First-principles data

* Ba8O24WZr7 (Pm-3m, #221): r2SCAN0 largest atom-resolved magnetic moment 0.89 μ_B, magnetization 0.00 T
* CaI3In (Cmcm, #63): r2SCAN+rVV10 calculated VBM–CBM gap 3.09 eV
* Sc6N5 (C2/m): DFT-LDA mean atomic volume 12.0 A^3/atom
* Hf5CN4 (R-3m): r²SCAN magnetization M 0.00 μB per atom
* NiRh4Ge2 (Pnma): r²SCAN magnetization M 0.00 μB per atom
* O4SrW (P2_1/c, #14): r2SCAN+rVV10 K_0 70 GPa; vs experimental value: O4SrW (scheelite, I41/a): bulk modulus 63 GPa (powder, ADXRD in diamond-anvil cell)
* CuPt2Ti (I4/mmm, #139), pair: Cu Ti: a learned potential, in random cells that it relaxed and DFT didn't E_ord (MLIP energies, cells relaxed with the MLIP and not DFT) 116 meV atom⁻¹
* RbSnTe2 (I4/mcm, #140): r²SCAN magnetization M 0.00 μB per atom
* Co2GaY6 (Immm, #71): r²SCAN shear elastic modulus 29 GPa, elastic modulus (E) 74 GPa
* CdSe (P6_3mc, #186): HSE calculated VBM–CBM gap 1.54 eV; vs experimental value: CdSe (phase not stated): band gap 1.74 eV (bulk, direct)
* CaGeZn (P6_3/mmc, #194), (0001) face: r²SCAN γ_surf 0.92 J m⁻²
* Cl9Cs3Mo2 (P6_3/mmc, #194), (10-10) face: the study of adsorption in HSE06 (starting from r2SCAN's structures) E_ads of CO (HSE06) -0.07 eV